Computed values

Crystal & Space group & Theory & Result & expt. \\
\hline
Ca$_5$Ti$_2$Sb$_6$ & Pbam & hybrid DFT (HSE06) & computed direct gap E$_g$^dir 1.04 eV; computed E$_g$ (with SOC) 0.91 eV & - \\
Rb$_3$TlF$_6$ & Fm$\bar{3}$m & DFT (r2SCAN) & ρ 4.42 g/cm³; E$_{compound}$ − E$_{competing}$ phases 58 meV/atom; E$_{coh}$ 3.56 eV per atom & - \\
K$_2$TeS$_2$ & Imm2 & at 0 K, r²SCAN & largest clamped electro-optic coefficient 37.46 pm/V; clamped n³r along the optimal direction 552.1 pm/V; max. n³r^S/ε (ε parallel to the field) 38.57 pm/V & - \\
Li$_4$AgF$_5$ & C2/m & hybrid DFT (HSE06) & computed band-gap energy 4.75 eV & - \\
KIF6 & R-3 & an optimally tuned hybrid with spin-orbit coupling & computed band-gap energy 6.86 eV & - \\
Hg$_2$Si$_2$O$_5$ & C2 & hybrid DFT (HSE06) & computed direct gap E$_g$^dir 4.67 eV; ρ 5.20 g/cm³; E$_{compound}$ − E$_{competing}$ phases 23 meV/atom & - \\
AcTe$_3$S & P4/nmm & vdW-DF-cx & enthalpy of formation -1.07 eV per atom & - \\
Ti$_3$O$_4$F$_4$ & P$\bar{4}$m2 & DFT (r2SCAN) & enthalpy of formation -3.44 eV per atom & - \\
K$_2$NbO$_3$Cl & Aem2 & hybrid DFT (HSE06) & computed band-gap energy 3.44 eV & - \\
Zr$_6$ReBi$_2$ & P$\bar{6}$2m & DFT (PBEsol) & cell volume per atom 22.1 Å³ per atom & - \\
Sb2O3 & Iba2 & r²SCAN+rVV10 & enthalpy of formation -1.43 eV per atom & Sb2O3 (phase not stated): formation enthalpy -166 kcal/mol (298 K) \\
La$_2$O(CN$_2$)$_2$ & C2/c & DD-r²SCANH with spin-orbit coupling & offset of the lowest direct gap above the band gap computed with DD-r²SCANH 0.23 eV & - \\
Bi$_2$Se$_3$ & Cm & hybrid DFT (HSE06) & computed direct gap E$_g$^dir 0.83 eV & Bi2Se3 (quintuple-layer structure, R-3m): band gap 0.3 eV (ARPES) \\
ScAl2BC2O2 & P-3m1 & DFT (r2SCAN) & ρ 3.03 g/cm³; E$_{compound}$ − E$_{competing}$ phases 43 meV/atom; E$_{coh}$ 6.46 eV per atom & - \\
Cs3SbSe4 & I-43m & r²SCAN+rVV10 & net magnetization 0.00 μ_B/atom & - \\
Sb$_2$O$_2$(CO$_3$) & Pc & DFT (r2SCAN) & ρ 5.10 g/cm³; E$_{compound}$ − E$_{competing}$ phases 11 meV/atom; E$_{coh}$ 4.74 eV per atom & - \\